Calculated properties

Formula, Space group, Case, Method, Remark, Result, observed
LiCaP, Pnma, (102) surface, r²SCAN, -, γ_surf 0.91 J/m², -
Cu2 Si1 Te4 Zn1, I-4, -, HSE06+D3, -, calculated minimum vertical gap between the valence and conduction bands 1.71 eV; calculated band gap including spin-orbit coupling 1.23 eV; ρ 5.94 g cm⁻³; decomposition energy ΔEd (compound minus competing phases) -10 meV/atom, "Cu2 Si1 Te4 Zn1 (stannite, I-42m): band gap = 1.47 eV (300 K, direct); Cu2 Si1 Te4 Zn1 (tetragonal): density = 5.795 g/cm³ (from X-ray cell); Cu2 Si1 Te4 Zn1 (tetragonal, I-42m): band gap = 1.47 eV"
In1 S1 Te1, P21/c, -, r²SCAN, -, r2SCAN high-frequency relative permittivity 11.01, -
Ni3ZnB2, C2/m, -, r²SCAN, -, ρ 7.93 g cm⁻³; decomposition energy ΔEd (compound minus competing phases) -14 meV/atom; cohesive energy (E_coh) 4.93 eV per atom; Fermi-level density of states 0.31 per eV per atom, -
Sr4N2IBr, R-3m, -, HSE, -, calculated bandgap 2.88 eV, -
C2 Mo1 Y1, Pnma, (1 0 1) surface, r²SCAN, -, work function 2.64 eV, -
ordered PbTe0.5Se0.5, R-3m, -, "r2SCAN, Reuss's bound at 300 K", -, r2SCAN Reuss-averaged bulk modulus at 300 K 42.3 GPa, -
disodium ditungstate, Cmc21, -, G0W0@r2SCAN (with r2SCAN's spin-orbit coupling added), -, calculated lowest direct energy gap at the G0W0 level including spin–orbit interaction 4.14 eV; calculated difference between the direct and fundamental band gaps (G0W0+SOC) 0.23 eV, -
Ca1 Cu4 In1, F-43m, -, r²SCAN, -, magnetic moment per atom 0.00 μ_B/atom, -
InSbSe, Pnma, -, r2SCAN+rVV10, -, formation energy -0.42 eV per atom, -
chalcopyrite copper indium selenide, I-42d, -, r2SCAN+rVV10, -, ρ 5.77 g cm⁻³; decomposition energy ΔEd (compound minus competing phases) -33 meV/atom; cohesive energy (E_coh) 3.58 eV per atom; Fermi-level density of states 0.00 per eV per atom, "density = 5.77 g/cm³ (chalcopyrite), cohesive energy = 3.239 eV per atom (heat of atomization)"
CaBeAsF, P4/nmm, -, r²SCAN, -, mean atomic volume 15.5 Å3/atom, -
B1 Be1 Fe1, Cmcm, -, r²SCAN, -, formation energy -0.21 eV per atom, -
Ca1 Gd2 O4, Fd-3m, -, HSE, -, calculated minimum vertical gap between the valence and conduction bands 5.49 eV; calculated band gap including spin-orbit coupling 5.33 eV, -
cadmium hafnate, Pnma, -, r²SCAN, -, mean atomic volume 12.4 Å3/atom, -
alpha-trisilicon tetranitride, -, -, r2SCAN+rVV10, -, ρ 3.20 g cm⁻³; decomposition energy ΔEd (compound minus competing phases) -515 meV/atom; cohesive energy (E_coh) 6.14 eV per atom, "density = 3.18 g/cm³ (α, x-ray diffraction), cohesive energy = 5.9124 eV per atom (α)"
Co2 Hg1 S4, Fd-3m, -, r2SCAN+rVV10, -, magnetic moment per atom 0.00 μ_B/atom, -
ScHf4TaGe4, P4/m, -, r²SCAN, -, mean atomic volume 18.4 Å3/atom, -
Mn3 Ta1, P3m1, (10-12) surface, r²SCAN, -, γ_surf 2.45 J/m², -
Au1 La1 Sn2, P4/nmm, -, r²SCAN, -, ρ 9.01 g cm⁻³; decomposition energy ΔEd (compound minus competing phases) 89 meV/atom; cohesive energy (E_coh) 4.10 eV per atom; Fermi-level density of states 0.43 per eV per atom, -
NaPtPb2, Cmcm, (010) surface, r²SCAN, -, work function 3.13 eV, -
ordered Mg3.75Hg0.25In, P4/mmm, (1 1 5) surface, r²SCAN, -, γ_surf 0.57 J/m², -
Pt2 Y1, Imma, -, r²SCAN, -, calculated bandgap 0.00 eV, "Pt2 Y1 (C15, Fd-3m): band gap = 0 eV (a metal, no gap)"
Ag2 Ca1 O4, I41/a, (1 0 1) surface, r²SCAN, may be polar, γ_surf 1.46 J/m², -
Cu1 O1 Y3, Cmcm, -, r²SCAN, the magnetic order is undecided, maximum on-site magnetic moment 0.07 μB; magnetisation μ0M 0.06 T; Fermi-level spin polarization magnitude 30 %, -
ordered In0.5Ga1.5O3, Cm, -, HSE, -, calculated minimum vertical gap between the valence and conduction bands 3.68 eV, "In0.5Ga1.5O3 (alloy, monoclinic beta-Ga2O3 type (dominant), C2/m): band gap = 4.55 eV (film)"
C4H2O2SCl2, C2/c, -, r2SCAN+D4, -, calculated minimum vertical gap between the valence and conduction bands 2.45 eV, -
B1 Sc3 Sn1, Pm-3m, -, r2SCAN+rVV10, -, ρ 4.41 g cm⁻³; decomposition energy ΔEd (compound minus competing phases) -3 meV/atom; cohesive energy (E_coh) 5.18 eV per atom; Fermi-level density of states 0.24 per eV per atom, -
Au5 Tl1, P6/mmm, -, r²SCAN, -, B0 99 GPa, -
magnesium thioaluminate, I-4, -, r2SCAN+rVV10, -, formation energy -1.39 eV per atom, -
Co5 Ga4 Mn1, R-3m, -, r²SCAN, -, ρ 8.94 g cm⁻³; decomposition energy ΔEd (compound minus competing phases) 1 meV/atom; cohesive energy (E_coh) 4.03 eV per atom; Fermi-level density of states 0.58 per eV per atom, -
H6 Na2 Pt1, Fm-3m, -, HSE, -, calculated minimum vertical gap between the valence and conduction bands 5.45 eV, -